monoclinic Cu5Ni3 [Cm, No. 8] was studied in MACE-MPA-0 (machine-learned potential) (remark: without LO-TO splitting), where its highest zone-center phonon equals 249 cm⁻¹.
Within r2SCAN, tetragonal AlGaCdSe4 [I-4, No. 82] (cell parameters taken from ZnGaAlSe4) (remark: without LO-TO splitting) is found to have a highest zone-center phonon of 399 cm⁻¹.
Within r2SCAN, half-Heusler MgAuSn [F-43m] is found to have a density of states within about 0.2 eV of the Fermi level of 0.330 states/eV per atom and a mean Fermi velocity of 10.44 10⁵ m/s.
Experimentally, AsI3 (R-3) has a volume of 40.19 Å³/atom (diffraction). rhombohedral AsI3 [R-3, No. 148] was studied in r2SCAN+D3(BJ), where its volume equals 38.6 Å³ per atom.
Within PBEsol, orthorhombic NbTl3S2Se2 [Fmm2, No. 42] (-3.6% biaxial strain parallel to (001)) is found to have an energy relative to the unstrained cell of 14.49 meV/atom and a mean in-plane stress, positive in tension of -2.322 GPa.
Within PBE, orthorhombic GaAlIn2Sb2As2 [Fmm2, No. 42] is found to have a computed band gap of 0.00 eV.
A 2D form of Re2WS3Se3 (+1% in-plane biaxial strain) was studied in HSE06@PBE (remark: doubtful), where its ionization energy equals 4.89 eV.
Within MACE-MPA-0 (machine-learned potential), AgCu6In5 [P3m1] is found to have a bulk modulus of 62 GPa.
SnHfSiO6 [P2] (+2% biaxial strain in the (001) plane) was studied in PBE, where its volume equals 20.7 Å³ per atom.
monoclinic MnRu3O8 [C2/m, No. 12] (-1.5% biaxial strain parallel to (001)) was studied in PBE, where its longest distance from O to its first shell of neighbours equals 1.994 Å and its strain normal to the (001) plane equals 2.123 %.
Within r2SCAN+D3(BJ), corundum-type Rh2O3 (+2% biaxial strain parallel to (0001)) is found to have a volume of 10.7 Å³ per atom.
Within LDA, hexagonal GaInO3 [P6_3/mmc, No. 194] (-4.5% (11-20) biaxial strain, out-of-plane dimension fixed) is found to have a hole mass (harmonic mean over directions) of 1.557 m_e, an energy relative to the unstrained cell of 72.16 meV/atom and a mean in-plane stress, positive in tension of -24.51 GPa.